Task: estimate the r2SCAN result for an atomically thin sheet of TlI (thallium iodide).
Answer: IP 5.48 eV

Q: What does GFN1-xTB (tight binding) give for orthorhombic Cu [Cmcm]?
A: The energy per atom referenced to the P63/mmc structure is 42.89 meV per atom.

When unstrained SiO2 (P43212) is measured, the electronic permittivity is 2.202 (along c). When unstrained SiO2 (low-cristobalite, P41212) is measured, the refractive index is 1.484 (at 589 nm, 298 K, synthetic, mean index, white light, immersion). When unstrained SiO2 (α-cristobalite, P41212) is measured, the size of the birefringence is 0.003 (at 589 nm, approximate value).
Q: What does PBEsol give for low cristobalite (SiO2) (+1.5% biaxial strain in the (001) plane)?
A: The average electronic part of the relative permittivity is 2.210, the n_∞ (orientational average) is 1.487 and the birefringence (n_e − n_o) is -0.006.

Q: What does PBE give for trigonal GeSc4Te7 [P-3m1]?
A: The electron band mass is 0.60 m_e.